Computed values

iron arsenide, thin film exposing the (001) face, thickness ≈ 9 Å, Bi substituted for the outermost As by r²SCAN => DOS within ~0.2 eV of EF 0.604 states/eV per atom, spin polarization ratio near the Fermi energy -29.91 %, largest atomic spin magnetic moment 2.580 Bohr magnetons
intermetallic RuCoNi (Pmm2) by GGA-PBEsol => DOS within ~0.2 eV of EF 1.292 states/eV per atom, spin polarization ratio near the Fermi energy -28.63 %, largest atomic spin magnetic moment 1.590 Bohr magnetons
cobalt aluminum germanide (CoAl₆Ge₂) (P-62m), (10-10)-oriented surface, d_slab = 5.7 Å by HSE => DOS within ~0.2 eV of EF 0.298 states/eV per atom
V5Mo4Rh (P4/mmm) by r2SCAN+SOC => DOS within ~0.2 eV of EF 0.727 states/eV per atom
intermetallic MgHf₂Zr(110) slab (P4mm), d_slab = 10.9 Å by HSE => DOS within ~0.2 eV of EF 0.728 states/eV per atom
MgRh2 (P63/mmc), (10-10) surface, 8.8 Å film by HSE => DOS within ~0.2 eV of EF 0.562 states/eV per atom
AuCuIn (I4/mmm) by HSE => DOS within ~0.2 eV of EF 0.271 states/eV per atom
Fe3Si (P63/mmc) by HSE => DOS within ~0.2 eV of EF 0.315 states/eV per atom, spin polarization ratio near the Fermi energy -20.23 %, largest atomic spin magnetic moment 2.728 Bohr magnetons; vs experiment: Fe3Si (Fm-3m): ordered moment 1.2 μB (for Fe)
intermetallic Mg₂PdAu₈(001) slab (C2/m), d_slab = 12.4 Å by r²SCAN => DOS within ~0.2 eV of EF 0.282 states/eV per atom
MnIr2Al3 (P4/mmm) by GGA-PBEsol => DOS within ~0.2 eV of EF 0.448 states/eV per atom, spin polarization ratio near the Fermi energy -72.96 %, Voigt–Reuss–Hill shear modulus 115.0 GPa, E_Hill 290.8 GPa, elastic stiffness constant C11 352.0 GPa, elastic stiffness constant C12 155.1 GPa
intermetallic ZrRh₃Zn₂(10-10) slab (P-3m1), d_slab = 3.8 Å by HSE (remark: doubtful) => DOS within ~0.2 eV of EF 0.493 states/eV per atom
intermetallic Ru₂Rh₃Pt₄(100) slab (C2/m), d_slab = 21.8 Å by HSEsol => DOS within ~0.2 eV of EF 0.937 states/eV per atom
magnesium platinum silicide (MgPt₂Si₂) (C2/m) by GGA-PBEsol => DOS within ~0.2 eV of EF 0.275 states/eV per atom, Voigt–Reuss–Hill shear modulus 57.46 GPa, E_Hill 152.5 GPa, Poisson's ratio (Hill) 0.327, longitudinal wave velocity of the polycrystalline aggregate 4.836 km s⁻¹, shear sound speed (polycrystalline) 2.452 km s⁻¹
strontium iridium silicide (SrIr₂Si₂) (P4/nmm), (100)-oriented surface, d_slab = 6.2 Å by SCAN+rVV10 => DOS within ~0.2 eV of EF 0.454 states/eV per atom
intermetallic Sc₅IrZn₄(101) slab (P4/mmm), d_slab = 12.8 Å by HSE => DOS within ~0.2 eV of EF 0.482 states/eV per atom
yttrium rhodium aluminum germanide (Y₂RhAl₄Ge₂) (I4/mmm), (100)-oriented surface, d_slab = 4.2 Å by WC => DOS within ~0.2 eV of EF 0.436 states/eV per atom
rhenium trioxide(10-10) slab (P6/mmm), d_slab = 15.4 Å by vdW-DF-cx => DOS within ~0.2 eV of EF 0.247 states/eV per atom
Ru4Ir5 (I4/mmm) by r²SCAN => DOS within ~0.2 eV of EF 0.859 states/eV per atom
Pd2AgCu3, (101) film, about 8 Å thick ({310} on the underlying cubic axes), with Li for the outermost Cu by HSE => DOS within ~0.2 eV of EF 0.222 states/eV per atom
calcium lanthanum copper oxide (CaLa₂Cu₂O₆) (I4/mmm), (101)-oriented surface, d_slab = 7.4 Å by r2SCAN+D3(BJ) => DOS within ~0.2 eV of EF 0.438 states/eV per atom
strontium nickel germanide (Sr₂NiGe₂) (C2/m), (010)-oriented surface, d_slab = 8.6 Å by r2SCAN+SOC => DOS within ~0.2 eV of EF 0.541 states/eV per atom
intermetallic Nb₇Ru(100) slab (I4/mmm), d_slab = 11.4 Å by HSE (remark: doubtful) => DOS within ~0.2 eV of EF 0.656 states/eV per atom
titanium telluride (Ti₃Te), thin film exposing the (111) face, thickness ≈ 7 Å, Zr substituted for the outermost Ti by r²SCAN => DOS within ~0.2 eV of EF 0.956 states/eV per atom
intermetallic BaIr₂Sn₂(010) slab (Fddd), d_slab = 5.8 Å by HSE => DOS within ~0.2 eV of EF 0.459 states/eV per atom